Computed values

paraelectric LiNbO₃, under biaxial strain of +3% in the (0001) plane, other dimensions fixed by WC => calculated VBM–CBM gap 2.22 eV; vs expt.: unstrained LiNbO3 (R3c): band gap 4.0 eV (approximate value)
GaIn4As5 in Imm2, at 0.5 GPa by GGA-PBEsol => calculated VBM–CBM gap 0.00 eV; vs expt.: In0.8Ga0.2As (alloy, zinc blende, F-43m): band gap 0.55 eV (film, 77 K, photoluminescence)
GeC, 2D sheet, uniaxial Δa/a0 = -0.8%, with a the shortest lattice vector by GGA-PBEsol => calculated VBM–CBM gap 2.11 eV
ordered Al₁.₅Ga₀.₅O₃ in R-3, no. 148, R-3 chemical order, 50% hetero-pairs by HSE06@PBE => calculated VBM–CBM gap 6.70 eV; vs expt.: Al1.5Ga0.5O3 (alloy, R-3c): band gap 7.88 eV (film, XPS energy-loss onset)
CdZnS2 in P3m1, -0.5% biaxial strain in the (0001) plane by HSE06@PBE => calculated VBM–CBM gap 2.35 eV
ordered Rb₀.₅Li₀.₅BiO₂ in C2, no. 5 by HSE06@PBE => calculated VBM–CBM gap 3.33 eV
Ir₂PtCoSi₄ in Pm, no. 6 by GGA-PBEsol => calculated VBM–CBM gap 0.00 eV
cubic PbTiO₃ in Pm-3m, no. 221, relaxed from Pmmm by GW (G0W0 from PBEsol) => calculated VBM–CBM gap 3.09 eV
BaAl2HfO6 in P4/mmm, at 10 GPa by GGA-PBE => calculated VBM–CBM gap 2.19 eV
h-BN in P6₃/mmc, no. 194, -1% uniaxial strain parallel to [11-20] by PBE0@PBE (remark: doubtful: the step to a band edge, which was taken from another method's bands, may not hold here) => calculated VBM–CBM gap 5.55 eV; vs expt.: unstrained BN (hexagonal, P63/mmc): band gap 6.4 eV (approximate)
ordered AlP₀.₅As₀.₅ in R3m, no. 160, biaxially strained by -0.5% in the (0001) plane by rSCAN => calculated VBM–CBM gap 1.66 eV
Ru₃Ni in Immm, no. 71 by GGA-PBE => calculated VBM–CBM gap 0.00 eV